Simulation summary

Rb<sub>3</sub>MoI<sub>3</sub>Br<sub>3</sub> [P6<sub>3</sub>, hexagonal] by r2SCAN+rVV10 => volume 49.5 Å³/atom
DyReB<sub>3</sub> [P2<sub>1</sub>/m, monoclinic] by PBE => volume 11.2 Å³/atom
In<sub>2</sub>VTe<sub>4</sub> [P-3m1, trigonal] by r2SCAN+rVV10 => volume 33.0 Å³/atom
Ba<sub>2</sub>Bi<sub>2</sub>O<sub>7</sub> [Imma, orthorhombic] by r²SCAN => volume 16.4 Å³/atom
K<sub>2</sub>SO<sub>4</sub> [C2/m, monoclinic], no spin by PBE => volume 16.7 Å³/atom [measured: K2SO4 (Pnma): volume = 15.52 Å³/atom (296 K, diffraction)]
KCu<sub>4</sub>As<sub>2</sub> [R-3m, rhombohedral] by r²SCAN => volume 17.8 Å³/atom
Ba2CeSnO6 [C2/m] by r²SCAN => volume 15.7 Å³/atom
Cs<sub>2</sub>RhOCl<sub>5</sub> [Cmcm, orthorhombic] by r2SCAN+rVV10 => volume 27.3 Å³/atom
TlInTe<sub>2</sub> [I-4m2, tetragonal] by PBE => volume 36.5 Å³/atom [measured: TlInTe2 (I4/mcm): volume = 32.28 Å³/atom (diffraction)]
Ba<sub>2</sub>SnTcO<sub>6</sub> [Fm-3m, cubic] by r²SCAN => volume 13.7 Å³/atom
Sr8YNi [R-3m] by r²SCAN => volume 48.8 Å³/atom
K<sub>2</sub>Ni<sub>3</sub>F<sub>9</sub> [Cmmm, orthorhombic] by r2SCAN+U => volume 13.0 Å³/atom
EuPd2Sb [Fm-3m] by r²SCAN => volume 20.3 Å³/atom
Tl<sub>2</sub>O<sub>2</sub>F [C2/m, monoclinic] by r2SCAN+rVV10 => volume 18.2 Å³/atom
Cs<sub>3</sub>Co<sub>2</sub>Fe<sub>3</sub>O<sub>10</sub> [C2, monoclinic] by r2SCAN+U => volume 19.6 Å³/atom
BaNpO<sub>3</sub> [Pnma, orthorhombic] by r²SCAN => volume 17.1 Å³/atom